Compound	Space group	System	Theory	Remark	Result	experimental value
In4Eu	C2/m, #12	-	DFT-PBEsol	-	unit-cell edge length a 11.80 Å; length of lattice vector b 4.811 Å; unit-cell edge length c 9.914 Å; density ρ 7.701 g/cm^3; average nearest-neighbor distance 2.973 Å; conventional unit-cell parameter β 110.5 °	a = 11.928, b = 5.099, c = 9.865 Å (single crystal, single-crystal X-ray diffraction, on the paper's own axes)
MoVN2	P-6m2, #187	antimony incorporated on the vanadium sublattice, 1 out of 9	DFT-r2SCAN	-	unit-cell edge length a 2.831 Å; unit-cell edge length c 5.550 Å; ⟨d⟩ from the doped site to its 6 NNs 2.258 Å; lattice volume change on a per-atom basis 3.466 %	-
FeSc2SiGe	C2/m, #12	-	DFT-r2SCAN	-	unit-cell edge length a 9.886 Å; length of lattice vector b 3.976 Å; unit-cell edge length c 9.511 Å; density ρ 4.978 g/cm^3; average nearest-neighbor distance 2.480 Å; conventional unit-cell parameter β 118.4 °	-
MoMgF5	C2/c, #15	calcium incorporated on the magnesium sublattice, 1 out of 4	DFT-r2SCAN	not the ground state	unit-cell edge length a 8.818 Å; length of lattice vector b 6.492 Å; unit-cell edge length c 7.619 Å; ⟨d⟩ from the doped site to its 5 NNs 2.240 Å; lattice volume change on a per-atom basis 5.045 %	-
HgCaAs	C2/m, #12	-	DFT-PBEsol	-	unit-cell edge length a 10.23 Å; length of lattice vector b 4.320 Å; unit-cell edge length c 6.877 Å; density ρ 7.019 g/cm^3; average nearest-neighbor distance 2.784 Å; mean Ca–neighbor distance (9 nearest neighbors) 3.170 Å	-
CoMn2Si	I4/mmm, #139	-	DFT-r2SCAN	doubtful: the cell may not be fully relaxed	unit-cell edge length a 3.949 Å; unit-cell edge length c 11.72 Å	-
InRh4Ca2Sb3	P-4m2, #115	-	DFT-r2SCAN	-	unit-cell edge length a 4.360 Å; unit-cell edge length c 11.05 Å	-
Pt2FeTa	P4/mmm, #123	nickel incorporated on the iron sublattice, 1 out of 8	DFT-PBEsol	-	unit-cell edge length a 3.802 Å; unit-cell edge length c 3.941 Å; ⟨d⟩ from the doped site to its 12 NNs 2.733 Å; lattice volume change on a per-atom basis -0.015 %	-
Bi2Pd4Hf3Sb2	Fmm2, #42	-	DFT-r2SCAN	-	unit-cell edge length a 9.002 Å; length of lattice vector b 9.002 Å; unit-cell edge length c 12.68 Å	-
β-InSe	P63/mmc	-	r2SCAN+D3(BJ)	-	unit-cell edge length a 4.021 Å; unit-cell edge length c 16.96 Å; density ρ 5.420 g/cm^3; average nearest-neighbor distance 2.644 Å; average layer spacing d_avg 8.479 Å	a = 4, c = 16.62 Å (β, exfoliated flakes, X-ray diffraction), density 5.55 g/cm³ (hexagonal)
Zn3SSe2	P3m1, #156	bromine incorporated on the sulfur sublattice (site 2 of 2), 1 out of 8	DFT-r2SCAN	-	unit-cell edge length a 3.968 Å; unit-cell edge length c 19.43 Å; ⟨d⟩ from the doped site to its 4 NNs 2.696 Å; lattice volume change on a per-atom basis 1.802 %	-
AgScP2Se6	-	sheet	DFT-r2SCAN	-	unit-cell edge length a 6.503 Å; out-of-plane distance between the outermost atoms 3.504 Å	-
Co7Ti4Ge3Si3	R3m, #160	-	DFT-r2SCAN	-	unit-cell edge length a 10.62 Å; unit-cell edge length c 6.516 Å	-
MgPd2Au5	Pbam	-	DFT-r2SCAN	-	unit-cell edge length a 5.741 Å; length of lattice vector b 11.49 Å; unit-cell edge length c 4.044 Å	-
ordered Sn0.375Si0.625	P-4m2, #115	aluminum incorporated on the tin sublattice (site 2 of 2), 1 out of 12	DFT-r2SCAN	-	unit-cell edge length a 4.118 Å; unit-cell edge length c 11.80 Å; ⟨d⟩ from the doped site to its 4 NNs 2.457 Å; lattice volume change on a per-atom basis -1.097 %	-
LuScTl2Se4	P2/m	-	DFT-r2SCAN	-	unit-cell edge length a 6.971 Å; length of lattice vector b 4.027 Å; unit-cell edge length c 8.077 Å; density ρ 7.223 g/cm^3; average nearest-neighbor distance 2.895 Å; mean Lu–neighbor distance (6 nearest neighbors) 2.809 Å	-
PdPt3Ca2Ge4	C222, #21	antimony incorporated on the germanium sublattice (site 2 of 3), 1 out of 12	DFT-PBEsol	-	unit-cell edge length a 6.077 Å; length of lattice vector b 6.061 Å; unit-cell edge length c 10.21 Å; ⟨d⟩ from the doped site to its 4 NNs 2.637 Å; lattice volume change on a per-atom basis 1.787 %	-
Al2Ga3InN6	C2, #5	carbon incorporated on the nitrogen sublattice (site 1 of 3), 1 out of 18	DFT-r2SCAN	-	unit-cell edge length a 10.15 Å; length of lattice vector b 4.573 Å; unit-cell edge length c 6.379 Å; ⟨d⟩ from the doped site to its 4 NNs 2.020 Å; lattice volume change on a per-atom basis 0.726 %	-
GaPdMg	I4mm, #107	-	DFT-r2SCAN	-	unit-cell edge length a 3.269 Å; unit-cell edge length c 8.898 Å	-
ZrHfAs2S2	Imm2, #44	-	DFT-r2SCAN	-	unit-cell edge length a 3.626 Å; length of lattice vector b 5.096 Å; unit-cell edge length c 12.43 Å; density ρ 6.996 g/cm^3; average nearest-neighbor distance 2.530 Å; minimum nearest-neighbour distance 2.412 Å	-
V2Zr2HfN5	R-3m, #166	-	DFT-r2SCAN	not the ground state; doubtful	unit-cell edge length a 3.146 Å; unit-cell edge length c 37.28 Å	-
Cu6NiPt5	Immm, #71	-	DFT-r2SCAN	-	unit-cell edge length a 3.804 Å; length of lattice vector b 7.247 Å; unit-cell edge length c 11.42 Å	-
PGO (Pb5Ge3O11)	P3, #143	bismuth incorporated on the lead sublattice (site 7 of 9), 1 out of 15	DFT-r2SCAN	-	unit-cell edge length a 10.27 Å; unit-cell edge length c 10.59 Å; ⟨d⟩ from the doped site to its 6 NNs 2.444 Å; lattice volume change on a per-atom basis -1.436 %	-
ZnAu4Sr2Si3	C222, #21	-	DFT-r2SCAN	-	unit-cell edge length a 6.243 Å; length of lattice vector b 6.265 Å; unit-cell edge length c 10.28 Å	-
Al4HfZr2C6	R3m	-	DFT-r2SCAN	-	unit-cell edge length a 3.330 Å; unit-cell edge length c 49.09 Å	-
perovskite YGaO3	Pnma	-	DFT-r2SCAN	-	unit-cell edge length a 5.536 Å; length of lattice vector b 7.545 Å; unit-cell edge length c 5.256 Å	-
BeZnI4	I222	-	HSE06+D3	-	unit-cell edge length a 6.294 Å; length of lattice vector b 6.435 Å; unit-cell edge length c 11.63 Å	-
ordered Zr0.75Hf0.25O2	Pmm2, #25	-	DFT-r2SCAN	-	unit-cell edge length a 3.593 Å; length of lattice vector b 7.184 Å; unit-cell edge length c 5.213 Å	-
InGa3Sb4	Pmm2	Ge substituting for Sb (next to 4 Ga), 1 in 16	DFT-r2SCAN	-	unit-cell edge length a 4.378 Å; length of lattice vector b 8.777 Å; unit-cell edge length c 6.217 Å; ⟨d⟩ from the doped site to its 4 NNs 2.475 Å; lattice volume change on a per-atom basis -1.551 %	-
hexagonal pentavanadium trisilicide	-	niobium incorporated on the vanadium sublattice (15-fold site), 1 out of 20	DFT-r2SCAN	doubtful	unit-cell edge length a 7.098 Å; unit-cell edge length c 4.814 Å; ⟨d⟩ from the doped site to its 15 NNs 2.910 Å; lattice volume change on a per-atom basis 0.715 %	-
SnBi2SrO6	R3, #146	indium incorporated on the tin sublattice, 1 out of 4	DFT-r2SCAN	-	unit-cell edge length a 5.959 Å; unit-cell edge length c 15.44 Å; ⟨d⟩ from the doped site to its 6 NNs 2.224 Å; lattice volume change on a per-atom basis 1.206 %	-
Co(dca)2 (CoC4N6)	Pnnm, #58	aluminum incorporated on the cobalt sublattice, 1 out of 4	DFT-PBEsol	-	unit-cell edge length a 6.820 Å; length of lattice vector b 6.827 Å; unit-cell edge length c 7.042 Å; ⟨d⟩ from the doped site to its 4 NNs 1.925 Å; lattice volume change on a per-atom basis 3.911 %	-